{"compound": "AuCu3Ge4", "space_group": "P2/m", "method": "DFT-PBE", "density of electronic states g(E) within roughly 0.2 eV on either side of the Fermi level [states/eV per atom]": 0.347}
{"compound": "CuAu-ordered CuInS2", "space_group": "P-4m2", "system": "+2% uniaxial strain along [100]", "method": "DFT-PBEsol", "c lattice constant [angstrom]": 5.375, "D_calc [g/cc]": 4.811, "average nearest-neighbour interatomic distance [angstrom]": 2.341, "minimum first-shell distance around Cu [angstrom]": 2.290, "longest Cu–X distance (X = first-shell neighbor) [angstrom]": 2.298, "mean transverse strain ε_trans [%]": -0.659, "experiment": "unstrained CuInS2 (chalcopyrite, I-42d): density 4.75 g/cm³; unstrained CuInS2 (P-4m2): a = 3.932, c = 5.498 Å (single crystal, single-crystal X-ray diffraction)"}
{"compound": "Pt5NiSi3", "space_group": "Amm2", "method": "DFT-PBEsol", "longest Si–X distance (X = first-shell neighbor) [angstrom]": 2.707}
{"compound": "Zn2SnSiO6", "space_group": "R3", "system": "+3% biaxial strain in the (0001) plane, other dimensions held", "method": "DFT-PBE", "CBM effective mass [m_e]": 0.22}
{"compound": "MoIrCoNi", "space_group": "Pmmm", "method": "MACE-MPA-0 (machine-learned potential)", "V/N [Å3/atom]": 12.9}
{"compound": "zinc-blende HgSe", "space_group": "F-43m", "system": "+2.4% biaxial strain in the (111) plane, other dimensions held", "method": "DFT-PBE", "average nearest-neighbour interatomic distance [angstrom]": 2.740, "minimum first-shell distance around Hg [angstrom]": 2.740, "longest Hg–X distance (X = first-shell neighbor) [angstrom]": 2.759}
{"compound": "willemite-II trisilicon tetranitride", "system": "+2% [111] uniaxial strain", "method": "DFT-r2SCAN", "computed energy gap [eV]": 4.60, "experiment": "unstrained Si3N4 (amorphous): band gap 5.0 eV (approximate value)"}
{"compound": "YScIn2N4", "space_group": "Pmm2", "system": "+1.6% [100] uniaxial strain", "method": "GW (G0W0@PBE)", "computed lowest direct band-gap energy E_dir [eV]": 1.875}
{"compound": "B1 aluminium nitride", "method": "DFT-HSE06", "computed energy gap [eV]": 5.80, "experiment": "AlN (phase not stated): band gap 6.2 eV (extrapolated to 0 K, Varshni fit)"}
{"compound": "vanadium(III) borate (VBO3)", "space_group": "R-3c", "system": "at the lattice parameters of CrBO3", "method": "HSE03", "maximum atom-resolved spin moment [μB]": 1.563}
{"compound": "HfRuB", "space_group": "P-62m", "method": "MACE-MPA-0 (machine-learned potential)", "lowest zone-center optical phonon frequency (negative if imaginary) [cm⁻¹]": 112.3}
{"compound": "ScRuP", "space_group": "P-62m", "system": "(0001) biaxial strain, ε = -1%", "method": "DFT-PBE", "relative change in the (0001) interplanar spacing [%]": 0.818}